Calculated properties

hexagonal AsClHg$_{3}$S$_{4}$ [P6$_{3}$mc] / HSE06 / calculated band gap: 2.26 eV [observed: optical gap 2.41 eV (taken as an indirect gap, at room temperature, from a Tauc plot of absorption, on a single crystal)]
hexagonal EuSi$_{2}$ [P6/mmm] / r²SCAN / shear modulus: 28 GPa / Young's modulus: 74 GPa
orthorhombic Gd$_{4}$P$_{2}$Se$_{3}$ [Immm] / PBE / volume: 27.2 Å³ per atom
RbAgUS3 [Cmcm] / r²SCAN / energy of formation: -1.42 eV per atom
CoF2 [C2/m] / r²SCAN+U / volume: 11.8 Å³ per atom [observed: CoF2 (P42/mnm): volume 11.68 Å³/atom (diffraction)]
cubic H$_{3}$Ti$_{3}$Tl [Pm$\bar{3}$n] / r²SCAN / largest atomic moment: 0.31 μB / magnetisation: 0.26 T / size of the spin polarisation at Fermi level: 22 % / lead of parallel spins over the best other order: 12 meV per magnetic atom
orthorhombic N$_{3}$TaZr [Pnma] / HSE06 / calculated band gap: 2.08 eV
MgNiSi2 [Cmcm] / PBE / energy of formation: -0.30 eV per atom
monoclinic Br$_{2}$Pd$_{3}$S$_{4}$ [C2/m] / DD-r²SCANH with spin-orbit coupling / calculated band gap: 1.05 eV
orthorhombic CuO$_{2}$Rb [Cmcm] / PBE / volume: 20.5 Å³ per atom [observed: volume 19.50 Å³/atom (diffraction)]
rhombohedral Br$_{12}$Cs$_{4}$Mn$_{3}$ [R$\bar{3}$m] / r²SCAN+U / energy of formation: -1.50 eV per atom
delafossite CuO$_{2}$Rh [R$\bar{3}$m] / r²SCAN+rVV10 / density: 7.12 g/cm³ / energy above competing phases: -27 meV/atom / cohesive energy: 4.74 eV/atom
monoclinic Mg(OH)$_{2}$·H$_{2}$O [Cm] / HSE06 / calculated least direct gap: 5.76 eV
Al2MoO6 [P42/mnm] / HSE06 / calculated band gap: 2.21 eV
ThNbO4F [C2/c] / r²SCAN / volume: 15.7 Å³ per atom
tetragonal CoGa$_{2}$Ni [P4/mmm] / r²SCAN / largest atomic moment: 0.89 μB / magnetisation: 0.21 T / size of the spin polarisation at Fermi level: 8 % / lead of parallel spins over the best other order: 24 meV per magnetic atom